DFT results

AgRhRu2 (P3m1) by PBEsol => elastic constant C13 125.3 GPa, elastic constant C33 390.3 GPa, elastic constant C44 65.97 GPa, polarization-averaged intraband plasma energy 6.721 eV, intraband plasma energy for polarisation parallel to the basal plane 7.398 eV, Drude plasma frequency for light polarized along c 5.104 eV
Cu2InSb (P-6m2) by PBEsol => elastic constant C13 58.97 GPa, elastic constant C33 161.2 GPa, elastic constant C44 56.49 GPa, polarization-averaged intraband plasma energy 6.989 eV, intraband plasma energy for polarisation parallel to the basal plane 7.449 eV, Drude plasma frequency for light polarized along c 5.963 eV
Ta2Nb (P-3m1) by PBEsol => elastic constant C13 158.7 GPa, elastic constant C33 285.2 GPa, elastic constant C44 63.79 GPa, polarization-averaged intraband plasma energy 7.174 eV, intraband plasma energy for polarisation parallel to the basal plane 7.081 eV, Drude plasma frequency for light polarized along c 7.357 eV
InScN2 (P-4m2) by PBE => elastic constant C13 110.9 GPa, elastic constant C33 158.5 GPa, elastic constant C44 61.56 GPa, Poisson's ratio from the Hill-averaged bulk and shear moduli 0.345, longitudinal wave velocity of the polycrystalline aggregate 6.116 km/s, aggregate shear-wave velocity VS 2.976 km/s
MoTiN2 (P-6m2) by PBEsol => elastic constant C13 146.2 GPa, elastic constant C33 766.0 GPa, elastic constant C44 223.1 GPa, polarization-averaged intraband plasma energy 2.182 eV, intraband plasma energy for polarisation parallel to the basal plane 2.479 eV, directionally averaged resistivity–mean free path product 25.63 10⁻¹⁶ Ω m²
VWC2 (P-3m1) by r2SCAN => elastic constant C13 263.1 GPa, elastic constant C33 670.2 GPa, elastic constant C44 252.9 GPa, polarization-averaged intraband plasma energy 5.016 eV, intraband plasma energy for polarisation parallel to the basal plane 5.044 eV, Drude plasma frequency for light polarized along c 4.959 eV
2H-SnS2 by PBE+D3(BJ) => elastic constant C13 14.49 GPa, elastic constant C33 31.24 GPa, elastic constant C44 11.54 GPa, Poisson's ratio from the Hill-averaged bulk and shear moduli 0.236 [experimental value: C33 = 39 GPa (2H (also labelled 1T), trigonal berndtite, single crystal, 295 K, rho*v_L^2 from time-domain Brillouin scattering velocity)]
AlAg2Ti (P4mm) by PBEsol => elastic constant C13 105.8 GPa, elastic constant C33 147.2 GPa, elastic constant C44 70.27 GPa, polarization-averaged intraband plasma energy 4.738 eV, intraband plasma energy for polarisation parallel to the basal plane 4.851 eV, Drude plasma frequency for light polarized along c 4.503 eV
GaCo2Nb (P4/mmm) by PBEsol => elastic constant C13 171.8 GPa, elastic constant C33 306.9 GPa, elastic constant C44 121.9 GPa, polarization-averaged intraband plasma energy 5.316 eV, intraband plasma energy for polarisation parallel to the basal plane 5.362 eV, Drude plasma frequency for light polarized along c 5.224 eV
ZrCO4 (I41/amd) by LDA => elastic constant C13 173.2 GPa, elastic constant C33 612.3 GPa, elastic constant C44 134.2 GPa, Poisson's ratio from the Hill-averaged bulk and shear moduli 0.284, longitudinal wave velocity of the polycrystalline aggregate 8.856 km/s, aggregate shear-wave velocity VS 4.864 km/s
wurtzite ZnO (P63mc), at a pressure of 2 GPa by PBEsol => elastic constant C13 122.0 GPa, elastic constant C33 223.0 GPa, elastic constant C44 33.86 GPa, Poisson's ratio from the Hill-averaged bulk and shear moduli 0.388, longitudinal wave velocity of the polycrystalline aggregate 5.960 km/s, aggregate shear-wave velocity VS 2.552 km/s [experimental value: ZnO (P63mc) at ambient pressure: longitudinal speed of sound = 6.33 km/s; ZnO (hexagonal, P63mc) at ambient pressure: C44 = 42.47 GPa (single crystal, 298 K), Poisson's ratio = 0.358 (293 K, polycrystal average from single-crystal data); ZnO (wurtzite, P63mc) at ambient pressure: C33 = 213.8 GPa, transverse speed of sound = 2.945 km/s; ZnO (zincite, P63mc) at ambient pressure: C13 = 105.1 GPa (single crystal, 298 K)]
Al4P3As (P-4m2) by PBEsol => elastic constant C13 63.18 GPa, elastic constant C33 121.8 GPa, elastic constant C44 57.37 GPa, Poisson's ratio from the Hill-averaged bulk and shear moduli 0.274, empirically estimated Vickers hardness 6.674 GPa, longitudinal wave velocity of the polycrystalline aggregate 7.229 km/s
ferroelectric LiNbO3 (R3c) by PBEsol => elastic constant C13 71.54 GPa, elastic constant C33 237.2 GPa, elastic constant C44 61.67 GPa, Poisson's ratio from the Hill-averaged bulk and shear moduli 0.258, longitudinal wave velocity of the polycrystalline aggregate 6.637 km/s, aggregate shear-wave velocity VS 3.792 km/s [experimental value: C13 = 75 GPa (trigonal, single crystal, 293 K, ultrasonic), C33 = 251.7 GPa (trigonal, single crystal, 293 K, ultrasonic), C44 = 59.84 GPa (296 K, ultrasonic velocities), Poisson's ratio = 0.25, longitudinal speed of sound = 6.57 km/s (acoustic velocity for backward Brillouin scattering), transverse speed of sound = 3.777 km/s (trigonal, single crystal, 293 K, Hill average of single-crystal constants, adiabatic, resonance)]
rutile SnO2, (001) plane strained biaxially by -0.8% by PBEsol => elastic constant C13 151.9 GPa, elastic constant C33 403.9 GPa, elastic constant C44 92.07 GPa, energy difference ΔE with respect to the unstrained lattice 1.557 meV per atom, average in-plane stress (tensile positive) -2.369 GPa, Poisson's ratio from the Hill-averaged bulk and shear moduli 0.310 [experimental value: unstrained SnO2 (P42/mnm): C33 = 449.6 GPa (single crystal), C44 = 103 GPa (single crystal, ultrasonic pulse superposition), Poisson's ratio = 0.29 (single crystal, Voigt-Reuss-Hill average of ultrasonic elastic constants); unstrained SnO2 (cassiterite (rutile structure), P42/mnm): C13 = 155.5 GPa (298 K)]
W2Ti (I4/mmm) by PBEsol => elastic constant C13 166.8 GPa, elastic constant C33 343.4 GPa, elastic constant C44 49.60 GPa, polarization-averaged intraband plasma energy 6.401 eV, intraband plasma energy for polarisation parallel to the basal plane 7.127 eV, Drude plasma frequency for light polarized along c 4.618 eV
HgMgS2 (P-4m2), uniaxially strained by -2% along [001] by PBEsol => elastic constant C13 52.28 GPa, elastic constant C33 61.29 GPa, elastic constant C44 23.84 GPa, energy difference ΔE with respect to the unstrained lattice 0.672 meV per atom, uniaxial stress (+ tensile, − compressive) -0.437 GPa, Poisson's ratio from the Hill-averaged bulk and shear moduli 0.373
wurtzite AlN (P63mc), +4.5% biaxial strain in the (0001) plane by PBEsol => elastic constant C13 97.98 GPa, elastic constant C33 215.9 GPa, elastic constant C44 125.5 GPa, energy difference ΔE with respect to the unstrained lattice 52.87 meV per atom, average in-plane stress (tensile positive) 16.62 GPa, Poisson's ratio from the Hill-averaged bulk and shear moduli 0.215 [experimental value: unstrained AlN (P63mc): C13 = 100 GPa, C33 = 389 GPa, C44 = 118 GPa, Poisson's ratio = 0.234 (polycrystal, ultrasonic)]
AlBAs2 (P-4m2) by PBEsol => elastic constant C13 62.70 GPa, elastic constant C33 188.3 GPa, elastic constant C44 72.92 GPa, Poisson's ratio from the Hill-averaged bulk and shear moduli 0.234, empirically estimated Vickers hardness 9.354 GPa, longitudinal wave velocity of the polycrystalline aggregate 6.429 km/s
Au3CsTe2 (P-3m1) by PBEsol => elastic constant C13 11.06 GPa, elastic constant C33 11.27 GPa, elastic constant C44 12.51 GPa, Poisson's ratio from the Hill-averaged bulk and shear moduli 0.307, longitudinal wave velocity of the polycrystalline aggregate 1.531 km/s, aggregate shear-wave velocity VS 0.808 km/s
wurtzite MgS by PBEsol => elastic constant C13 43.79 GPa, elastic constant C33 77.19 GPa, elastic constant C44 17.67 GPa, Poisson's ratio from the Hill-averaged bulk and shear moduli 0.361, longitudinal wave velocity of the polycrystalline aggregate 6.256 km/s, aggregate shear-wave velocity VS 2.921 km/s
In2ScN3 (P-3m1) by PBEsol => elastic constant C13 99.69 GPa, elastic constant C33 356.1 GPa, elastic constant C44 91.51 GPa, Poisson's ratio from the Hill-averaged bulk and shear moduli 0.258, longitudinal wave velocity of the polycrystalline aggregate 6.806 km/s, aggregate shear-wave velocity VS 3.888 km/s
GaYN2 (P-4m2) by PBEsol => elastic constant C13 120.1 GPa, elastic constant C33 171.8 GPa, elastic constant C44 26.45 GPa, Poisson's ratio from the Hill-averaged bulk and shear moduli 0.391, longitudinal wave velocity of the polycrystalline aggregate 5.814 km/s, aggregate shear-wave velocity VS 2.462 km/s
PdAuInSb (P3m1) by PBEsol => elastic constant C13 84.14 GPa, elastic constant C33 172.4 GPa, elastic constant C44 47.53 GPa, polarization-averaged intraband plasma energy 5.933 eV, intraband plasma energy for polarisation parallel to the basal plane 6.325 eV, Drude plasma frequency for light polarized along c 5.056 eV
CuRuTa2 (P4mm) by PBEsol => elastic constant C13 192.2 GPa, elastic constant C33 324.8 GPa, elastic constant C44 116.0 GPa, polarization-averaged intraband plasma energy 3.923 eV, intraband plasma energy for polarisation parallel to the basal plane 4.144 eV, Drude plasma frequency for light polarized along c 3.436 eV